Within DFT-PBEsol, a two-dimensional structure of CaCdCl₄ (on the lattice of CaZnCl4) is found to have a calculated smallest direct gap of 4.285 eV.
orthorhombic YAlO₃ (space group Imma) (+2% biaxial strain in the (001) plane, other dimensions held) was studied in DFT-PBE, where its calculated smallest direct gap equals 4.451 eV.
Within DFT-PBE, monoclinic PdPt₃SiGe₃ (space group Pm) (-1% biaxial strain in the (001) plane) is found to have a N(E) within ~0.2 eV of EF of 0.297 states/eV per atom.
Within SevenNet-l3i5 (machine-learned potential), orthorhombic Ca₂OF₂ (space group Cmmm) is found to have a minimum optical phonon frequency ω_min at the Γ point (imaginary modes negative) of -75.08 cm-1.
orthorhombic Fe₃PtNi₈ (space group Pmmm) was studied in DFT-PBEsol, where its V/N equals 11.0 Å3/atom.
orthorhombic Ti₂CoNi₃Si₆ (space group Amm2) was studied in DFT-PBEsol, where its enthalpy of formation equals -0.52 eV atom⁻¹.
monoclinic ordered In₀.₈Ga₀.₂P (space group Cm) was studied in DFT (LDA), where its cell parameter a equals 13.47 Å, its unit-cell edge length b equals 4.058 Å, its unit-cell edge length c equals 9.955 Å, its density equals 4.793 g/cm^3, its mean nearest-neighbour distance equals 2.451 Å and its lattice parameter β (conventional cell) equals 119.4 degrees.
Within PBE+D3(BJ), hexagonal TaS₂ (space group P6₃/mmc) (on the lattice of TaSe2) is found to have a mean nearest-neighbour distance of 2.503 Å and a mean bond length between the S site and its 3 nearest neighbours of 2.503 Å.
Within DFT-PBE, orthorhombic ScPb₂NbO₆ (space group Amm2) (-2% biaxial strain in the (100) plane) is found to have a total energy per atom referenced to zero strain of 5.928 meV per atom and a half-trace of the in-plane stress tensor (compression negative) of -3.245 GPa.
Within rVV10, NbMoTe4 (space group P-6m2) (-4.5% uniaxial strain along [11-20]) is found to have a V/N of 27.0 Å3/atom.
tetragonal Cu₂Cr₂PAs (space group P4mm) was studied in DFT-PBEsol, where its density equals 7.322 g/cm^3, its mean nearest-neighbour distance equals 2.373 Å, its cell parameter a equals 3.470 Å, its unit-cell edge length c equals 6.347 Å and its avg. 1NN shell distance (Cr site) equals 2.710 Å.
monoclinic HfSiO₄ (space group C2/m) (on the lattice of HfTiO4) was studied in DFT-PBE (remark: without LO-TO splitting), where its maximum zone-center phonon frequency (no LO-TO splitting) equals 704 cm-1. Measurements on unstrained HfSiO4 (I41/amd) find a highest zone-centre phonon of 1018 cm⁻¹ (Raman spectroscopy).
Within DFT-r2SCAN, Nb3MoSi4 (space group Pm) (remark: doubtful: it includes the strain energy of another functional's geometry) is found to have an enthalpy of formation of -0.48 eV atom⁻¹.
Within DFT-PBE, trigonal TiMo₃CN₃ (space group P3m1) is found to have a V/N of 10.2 Å3/atom.
CdZnO2 (space group P-4m2) (+1.5% shear strain between [110] and [001]) was studied in DFT (LDA), where its total energy per atom referenced to zero strain equals 0.341 meV per atom and its shear stress equals 0.541 GPa.
Within Stillinger-Weber (force field), tetragonal ordered HgS₀.₈Te₀.₂ (space group I4̄m2) (+2% biaxial strain in the (100) plane) is found to have a total energy per atom referenced to zero strain of 5.477 meV per atom and a half-trace of the in-plane stress tensor (compression negative) of 1.630 GPa.
Within DFT-r2SCAN, cubic NbW (space group Pm3̄m) is found to have a N(E) within ~0.2 eV of EF of 0.608 states/eV per atom, an average electron speed at the Fermi level of 7.900 10⁵ m/s, a Voigt–Reuss–Hill shear modulus of 72.69 GPa, a polycrystalline Young's modulus (Hill) of 198.2 GPa and a relative energy vs. the Cmmm polymorph of 5.27 meV per atom.
Within DFT-r2SCAN, orthorhombic ScBa₂Cu₃O₇ (space group Pmmm) (remark: doubtful) is found to have a N(E) within ~0.4 eV of EF of 0.220 states/eV per atom.
tetragonal KLaSn₂O₆ (space group P4/mmm) (+1.6% biaxial strain in the (100) plane) was studied in MACE-MPA-0 (machine-learned potential), where its total energy per atom referenced to zero strain equals 6.510 meV per atom and its half-trace of the in-plane stress tensor (compression negative) equals 4.546 GPa.
Within vdW-DF-cx, tetragonal MgSn₃O₄ (space group P4mm) is found to have a calculated band gap of 1.06 eV.
Within DFT-PBE, Be2TaVP2 (space group P-6m2) is found to have a N(E) within ~0.2 eV of EF of 0.758 states/eV per atom, a spin polarisation of the electronic states near the Fermi level of 29.70 % and a maximum local spin moment of 1.084 Bohr magnetons.
Within DFT-PBE, orthorhombic Sr₂HfTiO₆ (space group Amm2) is found to have a me* of 2.28 m_0.
Within DFT-PBEsol, orthorhombic TaVO₄ (space group Cmmm) is found to have a total magnetic moment per atom of 0.33 μB per atom.
orthorhombic TaWMo₂P₄ (space group Pmm2) was studied in PET-OMat-S (machine-learned potential), where its Voigt–Reuss–Hill shear modulus equals 134.7 GPa, its polycrystalline Young's modulus (Hill) equals 333.2 GPa, its Poisson's ratio (Hill) equals 0.236, its longitudinal sound speed in the polycrystalline material equals 6.417 km s⁻¹, its polycrystalline shear wave velocity equals 3.770 km s⁻¹ and its Debye temperature (elastic) equals 505.6 K.